DFT results

Mg4Se3O5 in R3 by DFT-r2SCAN → volume per atom 13.9 Å³/atom
V3Mo2 in R-3m by DFT-PBEsol → volume per atom 13.8 Å³/atom
SnCa3Se4 in P4/mmm by AM05 → volume per atom 26.2 Å³/atom
Cu2Nb in I4/mmm by DFT-r2SCAN → volume per atom 13.7 Å³/atom
Ir (iridium) in I4/mmm by TPSS → volume per atom 14.8 Å³/atom [experiment: Ir (Fm-3m): volume = 14.15 Å³/atom (diffraction)]
YNi4Cu in F-43m by HISS → volume per atom 13.1 Å³/atom
ZrMgN2 in I41/amd, -2% biaxial strain in the (001) plane by MS-PBEl → volume per atom 11.3 Å³/atom
Be2SSe in I-42d by DFT-r2SCAN → volume per atom 15.8 Å³/atom
GaLaMgCa in F-43m by DFT-PBEsol → volume per atom 26.7 Å³/atom
AlTl2LiF6 in Fm-3m by SevenNet-l3i5 (machine-learned potential) → volume per atom 14.2 Å³/atom
ZnHg3CdS5 in R3m by SCAN+rVV10 → volume per atom 24.1 Å³/atom
BiSc2AgSe2 in I-4m2 by MS0 → volume per atom 30.7 Å³/atom